[HSEsol] Al2MnTa (No. 123) (remark: doubtful: it relaxed to a cell whose proportions differ from the given one's by over 8%): volume = 15.4 Å³/atom
[HSE06] Pd2Si (P-62m), -1% biaxial strain in the (11-20) plane: volume = 13.9 Å³/atom; vs observed: unstrained Pd2Si (P-62m): volume 13.94 Å³/atom (diffraction)
[PBEsol] CdLiCsSe2 (No. 13) (remark: doubtful: it relaxed to a cell whose proportions differ from the given one's by over 8%): volume = 27.7 Å³/atom
[MS2] TiCa2GeO6 (No. 87): volume = 10.8 Å³/atom
[r2SCAN] ordered CdAl1.5Ga0.5S4 (No. 5): volume = 22.7 Å³/atom
[PBEsol] Ni3CoNb4Si4 (No. 6): volume = 13.2 Å³/atom
[MACE-MPA-0 (machine-learned potential)] indium sulfide (No. 9), under uniaxial strain of -4.5% in the [010] direction: volume = 27.1 Å³/atom; vs observed: unstrained In2S3 (R-3c): volume 21.83 Å³/atom (diffraction)
[SevenNet-l3i5 (machine-learned potential)] Rb3SbBr6 (Fm-3m), at 3 GPa: volume = 38.1 Å³/atom
[HSE06] Pb3FeMn2 (No. 65) (remark: doubtful): volume = 23.5 Å³/atom
[rev-vdW-DF2] Si2S3 (No. 162): volume = 19.2 Å³/atom
[PBEsol] SnIn4Ni3 (No. 99), under uniaxial strain of +1.5% in the [110] direction: volume = 17.8 Å³/atom
[PBEsol] brookite titanium dioxide, under uniaxial strain of +0.75% in the [100] direction: volume = 10.7 Å³/atom; vs observed: unstrained TiO2 (Pbca): volume 10.72 Å³/atom (diffraction)